| Crystal | Symmetry | Case | Functional | Remark | Result | measured |
|---|---|---|---|---|---|---|
| WReO6 | P4/mmm, No. 123 | - | PET-MAD-S 1.6 (machine-learned potential) | - | lowest optical-branch frequency at the BZ center (negative for an imaginary mode) -59.00 cm-1 | - |
| Sr2YCr3O8 | P4/mmm, No. 123 | - | PBE+U | - | lattice parameter along the a axis 3.910 Å; c-axis length 11.67 Å | - |
| ordered Ge0.5Sn0.5S0.5Se0.5 | R3m, No. 160 | ε_biax = -1% in the (0001) plane | PET-OMat-S (machine-learned potential) | - | average volume per atom 24.5 A^3/atom | - |
| CoRuGeSi | Pmn21 | - | r²SCAN | - | magnetic moment per atom 0.22 μB/atom | - |
| ordered Ga0.5Al1.5O3 | R3, No. 146 | under uniaxial strain of -3% in the [0001] direction, other dimensions fixed | PBE | - | strain energy Es 11.29 meV atom⁻¹; axial stress under uniaxial loading (tensile positive) -12.98 GPa | - |
| ordered In0.5Al0.25Ga0.25N | Cm, No. 8 | ε_biax = +0.5% in the (100) plane | HSE06@PBE | - | computed minimum direct band gap 1.845 eV | - |
| Co2Pd | Immm, No. 71 | ε_biax = +3% in the (001) plane | PBEsol | - | lattice parameter along the a axis 2.667 Å; lattice parameter b 3.600 Å; c-axis length 7.701 Å; calculated density 10.07 g/cm^3; mean NN distance 2.515 Å; minimum first-shell coordination distance d_min of Pd 2.515 Å | - |
| Co3Ni5Si3Ge | Pm | - | GFN1-xTB (tight binding) | - | G_VRH 34.40 GPa; E_VRH 92.70 GPa; polycrystalline Poisson's ratio ν (Hill average) 0.347; longitudinal sound speed in the polycrystalline material 4.402 km s⁻¹; shear sound speed (polycrystalline) 2.129 km s⁻¹; Debye temperature (elastic) 316.2 K | - |
| ordered Ca0.5Sr0.5SnO3 | Amm2, No. 38 | - | MACE-MPA-0 (machine-learned potential) | - | average volume per atom 13.8 A^3/atom | - |
| Sc5AlN6 | R3, No. 146 | - | PBE | - | formation energy from the elements -1.69 eV atom⁻¹ | - |
| PrTiO3 | R-3c | -1% biaxial strain in the (0001) plane | PBE | - | average volume per atom 12.1 A^3/atom | - |
| W3Cu | P2/m, No. 10 | cell parameters taken from W3Ag | PBE | - | mean NN distance 2.688 Å; average Cu-site bond length (14 nearest neighbors) 2.959 Å | - |
| cubic rubidium trifluorozincate | - | sheared by +0.75% between the [110] and [001] axes | PBEsol | - | εs 8.1 | - |
| In6Se7 | P2_1/m, No. 11 | uniaxial strain ∥ [010]: +0.8% | PBEsol | - | average volume per atom 25.4 A^3/atom | unstrained In6Se7 (P21): volume 25.55 Å³/atom (diffraction) |
| CrMnSe2 | P-3m1, No. 164 | 10 GPa | PBE | not the ground state | average volume per atom 16.4 A^3/atom | - |
| cubic Laves phase CaIr2 | - | - | PBE | - | average volume per atom 18.2 A^3/atom | - |